tetragonal SrAgPd2Ga (I-4m2, #119) by rVV10 -> V/N 22 Å^3/atom
ZrCu3NiGa (R3m) by HSE06 hybrid DFT -> V/N 14 Å^3/atom
monoclinic W3RuCN (C2, #5) by PET-OMat-S (machine-learned potential) -> V/N 12 Å^3/atom
scheelite-type hafnium orthosilicate by MACE-MPA-0 (machine-learned potential) -> V/N 10 Å^3/atom [expt.: HfSiO4 (I41/amd): volume 10.73 Å³/atom (diffraction)]
rhombohedral Y2Si (R-3m, #166) by rev-vdW-DF2 -> V/N 29 Å^3/atom
SrTe (R3m) by GGA-PBEsol -> V/N 36 Å^3/atom
trigonal In4N3As (P3m1, #156) by r2SCAN meta-GGA -> V/N 18 Å^3/atom
tetragonal AlTe (aluminum monotelluride) (I4/mcm, #140) by HSE06 hybrid DFT -> V/N 28 Å^3/atom
CuAl2-type In2Cu (I4/mcm) by GGA-PBEsol -> V/N 19 Å^3/atom
YSc2InP (P4/mmm) by rev-vdW-DF2 -> V/N 25 Å^3/atom
tetragonal SrB2C2 (I4/mcm, #140) by PBEsol+D3 -> V/N 11 Å^3/atom
WC-type hafnium monosulfide (P-6m2, #187), +2.4% equibiaxial strain in (11-20) by PET-MAD-S 1.6 (machine-learned potential) -> V/N 18 Å^3/atom
SrRh2Sb2 (P3221) by GGA-PBEsol -> V/N 24 Å^3/atom
tetragonal Zr3Pd4Bi4 (I-42m, #121) by PET-OMAD-S (machine-learned potential) -> V/N 24 Å^3/atom
rhombohedral Na5Sn2 (R-3m, #166) by r2SCAN meta-GGA -> V/N 27 Å^3/atom
rhombohedral MgCdO2 (R-3m, #166), +1% equibiaxial strain in (0001) by rev-vdW-DF2 -> V/N 12 Å^3/atom
Al4P3N (P-43m) by DFT-LDA -> V/N 17 Å^3/atom
monoclinic La6As2SbBiP2 (C2/m, #12) by MACE-MPA-0 (machine-learned potential) -> V/N 31 Å^3/atom
cubic BaSrGe2O6 (Fm-3m, #225) by r2SCAN meta-GGA -> V/N 12 Å^3/atom
orthorhombic Ta5Rh (Cmmm, #65) by HISS -> V/N 17 Å^3/atom
tetragonal CaIr2SiGe (I4mm, #107) by SevenNet-l3i5 (machine-learned potential) -> V/N 18 Å^3/atom
tetragonal Ru3Ni2Al5 (P4/mmm, #123) by GGA-PBEsol -> V/N 13 Å^3/atom
cubic Pt3Si (Pm-3m, #221) by HSE06 hybrid DFT -> V/N 14 Å^3/atom
hexagonal Sn2CSi (P-6m2, #187) by DFT-LDA -> V/N 20 Å^3/atom
orthorhombic PdPtSi2 (Pmc21, #26) by PET-OMat-S (machine-learned potential) -> V/N 15 Å^3/atom
orthorhombic WMoRuNi (Pmmm, #47) by PET-OMat-S (machine-learned potential) -> V/N 14 Å^3/atom
Mg3CdTe4 (P-43m) by DFT-LDA -> V/N 33 Å^3/atom
monoclinic Al4N3P (Pm, #6), +1.5% equibiaxial strain in (001) by r2SCAN meta-GGA -> V/N 13 Å^3/atom
monoclinic Cd3HgS3Se (Pm, #6) by r2SCAN meta-GGA -> V/N 26 Å^3/atom
tetragonal ScMnAu4 (P4/mmm, #123) by PET-OMat-S (machine-learned potential) -> V/N 18 Å^3/atom
monoclinic In4PN2Sb (Pm, #6) by HSE06 hybrid DFT -> V/N 21 Å^3/atom
PtCu3 (Pmmm) by MS1 -> V/N 12 Å^3/atom